First-principles data

| Formula | Symmetry | Case | Functional | Remark | Result | measured |
|---|---|---|---|---|---|---|
| CsMg4SbBi2 | P4/mmm | - | MACE-MPA-0+D3(BJ) (machine-learned potential) | - | bulk modulus 27 GPa | - |
| tetragonal Sr2CaSnO | P4/mmm | in the Sr2PbSnO lattice | PBEsol | - | theoretical band gap 0.00 eV | - |
| rhombohedral Hf2TaCo9 | R-3m | - | PET-OMat-S (machine-learned potential) | - | volume 12.7 Å³ per atom | - |
| triclinic SnTeS4 | P-1 | P-1 ordering, 50% unlike pairs | rev-vdW-DF2 | - | volume 24.0 Å³ per atom | - |
| orthorhombic MoNi3 | Pmmm | - | PBEsol | - | lowest optical phonon at the zone centre (negative if imaginary) 115.0 cm⁻¹ | - |
| antiperovskite Ca3SnO | Pm-3m | +0.75% biaxial strain in the (110) plane | r2SCAN | - | volume 22.8 Å³ per atom | unstrained Ca3SnO (Pm-3m): volume = 22.59 Å³/atom (diffraction) |
| tetragonal Ti2MnPt2CuMg2 | P-4m2 | - | HSEsol | - | density of states within about 0.2 eV of the Fermi level 0.299 states/eV per atom | - |
| monoclinic Sr2Bi2O7 | C2/m | - | SCAN+rVV10 | - | energy of formation -1.69 eV per atom | - |
| FeO2Cl | C2/m | - | r2SCAN | - | energy of formation -0.84 eV per atom | - |
| Ag2FeCuSb2O8 | P-4 | - | PET-OMat-S (machine-learned potential) | doubtful: it relaxed to a cell whose proportions differ from the given one's by over 8% | lowest optical phonon at the zone centre (negative if imaginary) 32.83 cm⁻¹ | - |
| tetragonal KCu4S3 | P4/mmm | under biaxial strain of +1% in the (001) plane | MS-PBEl | - | theoretical band gap 0.00 eV | unstrained KCu4S3 (P4/mmm): band gap = 0 eV (metallic, no gap) |
| monoclinic Cd3Y4Fe2 | P2/m | ferromagnetic configuration | HSE06 | - | density of states within about 0.4 eV of the Fermi level 0.543 states/eV per atom; spin polarisation near the Fermi level -5.06 %; largest spin moment on one atom 2.493 μB | - |
| cubic CoCu4In | F-43m | under biaxial strain of -0.8% in the (001) plane | r2SCAN | doubtful: the cells may be in different spin or electronic states, so their differences needn't come from the stated change | density 8.936 g/cm³; mean distance to the nearest neighbour 2.515 Å; shortest distance from In to its first shell of neighbours 2.814 Å; longest distance from In to its first shell of neighbours 2.957 Å; strain normal to the (001) plane 2.439 % | - |
| orthorhombic N3Cl | Cmc2_1 | under 1 GPa | TASK | - | mean electron mass 1.86 electron masses | - |
| orthorhombic Ta2FeCo2 | Immm | - | SevenNet-l3i5 (machine-learned potential) | - | shear modulus (Hill average) 43.14 GPa; Young's modulus (Hill average) 120.8 GPa; Poisson's ratio (Hill average) 0.401; longitudinal speed of sound in a polycrystal 4.485 km/s; transverse speed of sound in a polycrystal 1.827 km/s; elastic Debye temperature 257.0 K | - |
| monoclinic Pd2AlPb | P2_1/c | - | PBEsol | - | lowest optical phonon at the zone centre (negative if imaginary) 51.58 cm⁻¹ | - |